- TiTa2NiSi4 [Pmm2], under 3 GPa pressure: BEEF-vdW density of states within about 0.2 eV of the Fermi energy 0.659 states/eV per atom
- vanadium monotelluride [Cmcm], +1% biaxial strain parallel to (001): HSE12s maximum atom-resolved spin moment 2.514 μ_B
- C18H12ClN3O3 [P-1], at 2 GPa: HSE06+D3(BJ) (remark: doubtful: the cell isn't fully relaxed) average volume per atom 9 Å³ per atom; vs expt.: C18H12ClN3O3 (P-1) at ambient pressure: volume 10.51 Å³/atom (293 K, diffraction)
- LiNbIrAl [F-43m]: DFT-r2SCAN ΔEf -0.8 eV per atom